{"formula": "Li3PSe3S", "sg": "Cm", "xc": "LDA", "calculated minimum vertical band gap [eV]": 1.946}
{"formula": "ordered In0.25Ga0.75N", "sg": "R3m", "case": "+1.5% shear strain between [1-100] and [11-20]", "xc": "GW (G₀W₀@r²SCAN)", "calculated minimum vertical band gap [eV]": 1.607, "measured": "In0.25Ga0.75N (alloy, wurtzite, P63mc): band gap 2.71 eV (film, spectroscopic ellipsometry)"}
{"formula": "RbAsTe2", "sg": "R3m", "xc": "PBEsol", "calculated minimum vertical band gap [eV]": 1.087}
{"formula": "SrHfO3", "sg": "R-3", "case": "on the lattice of CaHfO3", "xc": "GLLB-SC", "calculated minimum vertical band gap [eV]": 8.571, "measured": "SrHfO3 (Pnma): band gap 6.1 eV (film, spectroscopic ellipsometry)"}